Simulation summary

Task: estimate the the study of adsorption in the RPA (on RPBE's orbitals and structures) result for the (001) surface plane of ScRu₄Sn₃ [I4/mmm].
Answer: energy of CO on one atom less that at its best other site, in the RPA -0.24 eV

Task: estimate the r2SCAN+rVV10 result for Hg₂BeTe₃ [Cc].
Answer: density 7.35 g/cm³, energy above competing phases 17 meV/atom and cohesive energy 2.39 eV/atom

Q: What does r²SCAN give for FeSi-type TcSi?
A: The formation energy is -0.52 eV per atom.

Task: estimate the r²SCAN result for the (112̄0) surface plane of Sc₂Pd₃Sn [P3̄m1] (remark: on (11−20), next to Pd and Sc).
Answer: energy of CH4's fragments side by side in r2SCAN -0.19 eV

Task: estimate the r²SCAN result for LaZnGa3 [I4mm].
Answer: shear modulus 38 GPa and Young's modulus 98 GPa

Q: What does r²SCAN give for CuInSnSe₄ [I4̄]?
A: The density is 5.37 g/cm³, the energy above competing phases is 6 meV/atom and the cohesive energy is 3.31 eV/atom.
In the lab, CuInSnSe4 (tetragonal) shows a density of 5.7 g/cm³ (experimental).

Task: estimate the HSE06 with spin-orbit coupling result for CuAsTe [Pnma].
Answer: narrowing of HSE06's band gap by spin-orbit coupling 0.00 eV

Q: What does r2SCAN+U give for NaCrF₄ [P2₁/c]?
A: The magnetic moment is 0.00 μB per atom.

Task: estimate the r2SCAN+rVV10 result for Ag₂CuSbSe₄ [I4̄2m].
Answer: shear modulus 14 GPa and Young's modulus 38 GPa

Task: estimate the r²SCAN result for Ni3IrSi4 [Pm].
Answer: formation energy -0.55 eV per atom

Q: What does RPBE give for L12 Pd₃Pb (compare: elements)?
A: The volume in RPBE is 17.90 Å³ per atom and the formation energy in RPBE is -0.275 eV per atom.
As measured, it has a volume of 16.16 Å³/atom (diffraction) and a formation enthalpy of -118.4 kJ/mol, or -0.3068 eV/atom (high-temperature direct synthesis calorimetry).

Q: What does r²SCAN give for the (101) surface plane of Fe₈Co₂Si [C2/m]?
A: The work function is 3.97 eV.

Task: estimate the r²SCAN result for Ta₃GaC [Cmcm].
Answer: shear modulus 105 GPa and Young's modulus 274 GPa

Task: estimate the r2SCAN+rVV10 result for Sc₄C₅ [Pbam].
Answer: magnetic moment 0.00 μB per atom

Task: estimate the PBEsol result for Fe₆₄NiSi₆₃ [Pm3̄m].
Answer: volume 10.2 Å³ per atom

Q: What does r²SCAN give for Ba₃WN₄ [Pbca]?
A: The formation energy is -1.14 eV per atom.

Task: estimate the r²SCAN result for Lu₂Pd₂Sn [P4/mbm].
Answer: shear modulus 36 GPa and Young's modulus 98 GPa

Task: estimate the r2SCAN+rVV10 result for barium monogermanide (BaGe) [Cmcm].
Answer: density 5.38 g/cm³, energy above competing phases -34 meV/atom, cohesive energy 3.89 eV/atom and states at Fermi level 0.24 per eV per atom

Task: estimate the r2SCAN0 result for Ba₁₆Zr₇WO₃₂ [P4/mmm].
Answer: formation energy -3.33 eV per atom

Task: estimate the HSE06 result for NaPr(CO₃)₂ [Pmc2₁] (remark: 4f levels left out).
Answer: computed band gap 6.62 eV

Task: estimate the HSE06 result for K₂HgSnS₄ [I4̄2m].
Answer: computed least direct gap 2.96 eV and computed band gap with spin-orbit coupling 2.94 eV

Task: estimate the band alignment in G0W0 (on r2SCAN's bands) result for the (101̄4) surface plane of NaSmSe₂ [R3̄m] (remark: about 1.7 eV less on a face of like energy; 4f levels left out).
Answer: ionisation energy by G0W0 6.21 eV, electron affinity by G0W0 2.93 eV, margin for making oxygen at pH 7 by G0W0 0.95 eV and limiting margin for splitting neutral water by G0W0 at the most stable face 0.95 eV

Task: estimate the r²SCAN result for rocksaline MgWN₂.
Answer: density 10.13 g/cm³, energy above competing phases -198 meV/atom and cohesive energy 5.89 eV/atom

Q: What does r²SCAN give for the (110) surface plane of LiBiSiO₄ [Pna2₁]?
A: The surface energy is 0.66 J/m².